Simulation summary

Boltzmann equation in r2SCAN+U run on MgNiO2 [I41/amd], temperature: 300 finished: average phonon linewidth-to-frequency ratio at 300 K from the Boltzmann transport equation with r2SCAN+U = 1.02 %, relative contribution of phonon coherences to the lattice thermal conductivity at 300 K (BTE, r2SCAN+U) = 1.26 %
r2SCAN+rVV10 run on Mg3Te2I2 [Pmn21] finished: formation energy = -0.99 eV atom⁻¹
r²SCAN run on Ta2VB2 (tantalum vanadium boride) [P4/mbm, tetragonal], (201) surface finished: WF = 4.52 eV
r2SCAN+rVV10 run on Mn6Al6Si5 (manganese aluminum silicide) [I4/mmm, tetragonal] finished: bulk elastic modulus = 168 GPa
r2SCAN+rVV10 run on KAgSe2 (potassium silver selenide) [P4/mbm, tetragonal] finished: formation energy = -0.57 eV atom⁻¹
G₀W₀@r2SCAN run on LiAl3H (lithium aluminum hydride) [P4/nmm, tetragonal] finished: τe at 2 eV (G₀W₀) = 9.2 fs, single-shot GW inelastic MFP of excited electrons at 2 eV = 10.9 nm, single-shot GW inelastic MFP of excited electrons at 5 eV = 2.7 nm, quasihole lifetime at 2 eV from one-shot GW = 9.3 fs, G0W0 hole inelastic mean free path at 2 eV = 10.1 nm
r²SCAN run on Ni-Pt compound Ni3Pt [P6_3/mmc, hexagonal] finished: formation energy = -0.06 eV atom⁻¹
HSE06 run on NaTaO2 [P63/mmc] finished: calculated Eg = 2.26 eV
r²SCAN run on Co4Cr2O9 (cobalt chromium oxide) [P-3c1, trigonal], (01-12) surface finished: surface energy γ = 1.66 J/m2
r²SCAN run on BO3Rh [R-3c, rhombohedral] finished: direction-averaged CLTE at 300 K (full QHA with r2SCAN) = 4.5 ×10⁻⁶ K⁻¹, degree of cancellation of the positive thermal expansivity contribution by negative-γ phonon modes at T = 300 K (r2SCAN meta-GGA) = 0.00 %, lowest linear thermal expansion coefficient in any direction at 300 K (r2SCAN) = 1.0 ×10⁻⁶ K⁻¹, largest principal value of the r²SCAN thermal expansion tensor at 300 K = 11.2 ×10⁻⁶ K⁻¹
r²SCAN run on α-LiFeO2-type InLiO2 finished: Fröhlich polaron coupling constant αe of conduction-band electrons = 1.68, electron Fröhlich polaron binding energy E_pol = 109.4 meV, effective mass of the large electron polaron = 0.419 mₑ, dimensionless Fröhlich parameter α (holes) = 4.16, Eb of the large hole polaron = 278.5 meV, mean longitudinal optical phonon energy ħω_LO = 64 meV
r²SCAN run on KNa9In2O8 (potassium sodium indium oxide) [Pnma, orthorhombic] finished: ε_static (polaron model input) = 7.9
r2SCAN+rVV10 run on Zn2CoS3 [I-4m2] finished: bulk elastic modulus = 80 GPa
r2SCAN+rVV10 run on Th2Sn5N2 [I4/mmm] finished: calculated Eg = 0.00 eV
r²SCAN run on Li-La-Mg compound LiLa2Mg3 [R-3m, rhombohedral] finished: shear modulus of elasticity = 16 GPa, modulus of elasticity = 40 GPa
r²SCAN run on Ca2CoMnN2 (calcium cobalt manganese nitride) [P4_2/mnm, tetragonal], (112) surface finished: WF = 2.80 eV
r²SCAN run on Dy3Er3Pb2B2 (dysprosium erbium lead boride) [Pmmm, orthorhombic], (011) surface finished: WF = 3.28 eV
r2SCAN+DMFT at 600 K with a U on the anions, paramagnetic, at long wavelengths run on Ni7O8 (nickel oxide) [Cmmm, orthorhombic], double counting: following, bands: r2scan, kelvin: 600, wavelength: 633 finished: long-wavelength refractive index from DMFT = 2.09
HSE06 run on Lu2MoO6 (lutetium molybdenum oxide) [P2/c, monoclinic], temperature: 300 finished: maximum directional lattice thermal conductivity κ_lat at T = 300 K (BTE with HSE06 force constants) = 4.42 W/m·K, directionally averaged lattice thermal conductivity κL of the isotopically pure crystal at 300 K from the HSE06 phonon BTE = 3.73 W/m·K, relative weight of the four-phonon channel in the scattering of phonons that carry heat, from HSE06-based Boltzmann transport at 300 K = 4.6 %, phonon mean free path at 50% cumulative lattice thermal conductivity at 300 K (BTE, HSE06) = 35.0 nm, lattice thermal conductivity κa at 300 K (Boltzmann transport, HSE06 hybrid functional) = 3.31 W/m·K, κ_lat along the b axis at 300 K from the phonon Boltzmann equation in HSE06 = 4.42 W/m·K
r2SCAN+D4 run on BiHgS4Sb [C2/m, monoclinic] finished: net magnetization = 0.00 Bohr magnetons per atom
r²SCAN run on Sc2PdSi3 (scandium palladium silicide) [Pmmn, orthorhombic] finished: bulk elastic modulus = 121 GPa
r2SCAN, from the Fermi surface run on LiGa2F6 [P42/mnm] finished: average plasma frequency = 2.95 eV
PBEsol, with HSE06's band energies run on PtSiS [P213], carriers: both finished: mobility of holes along the most favourable axis, computed using full matrix elements = 510 cm2/V·s, hole weighted mobility μw (mobility × DOS mass^(3/2)) = 810 cm2/V·s, momentum relaxation time τm for holes = 110 fs, thermopower magnitude at a hole density of 10¹⁸ cm⁻³ from the same model = 470 μV K⁻¹, acoustic-phonon share of the inverse hole mobility 1/μh (nearest 5%) = 5 %, density of states effective mass m*d of holes from HSE06 bands = 1.36 mₑ
HSE06 run on Sr3PbO4 (strontium lead oxide) [Pm-3m, cubic] finished: calculated direct band gap = 2.18 eV, calculated Eg (with SOC) = 0.87 eV
vdW-DF3-opt2 run on MoTe2 (molybdenum telluride) [P-3m1, trigonal] finished: formation energy = -0.20 eV atom⁻¹ [measured: MoTe2 (P21/m): formation enthalpy -84 kJ/mol (powder, 298.15 K, quoted from O'Hare and Hope)]
r²SCAN run on ScPd2Ge (scandium palladium germanide) [Fm-3m, cubic] finished: volume = 16.0 Å3/atom
r²SCAN run on RhGe [Pnma] finished: shear modulus of elasticity = 66 GPa, modulus of elasticity = 175 GPa
r²SCAN run on hafnon (HfO4Si) finished: degree of cancellation of the positive thermal expansivity contribution by negative-γ phonon modes at T = 300 K (r2SCAN meta-GGA) = 15 %, direction-averaged CLTE at 300 K (full QHA with r2SCAN) = 2.8 ×10⁻⁶ K⁻¹ [measured: linear thermal expansion coefficient 2.77 10⁻⁶/K (polycrystal, 298 K, high-temperature XRD)]
r²SCAN run on Mg2FeH6 (magnesium iron hydride) [Fm-3m, cubic] finished: D_calc = 2.85 g/cm3, energy relative to competing phases = -132 meV per atom, cohesive energy per atom = 2.78 eV atom⁻¹ [measured: density 2.72 g/cm³]
phonons at Γ and the response to a field (r2SCAN+rVV10) run on Bi2S2Se [Pnma, orthorhombic] finished: static dielectric constant used in AMSET = 64.4, effective PO phonon energy ħω_PO = 23 meV
r²SCAN run on LaInN2 (lanthanum indium nitride) [I-42d, tetragonal] finished: volume = 18.5 Å3/atom
r²SCAN run on O6RbTaTe [Imma, orthorhombic] finished: shear modulus of elasticity = 94 GPa, modulus of elasticity = 226 GPa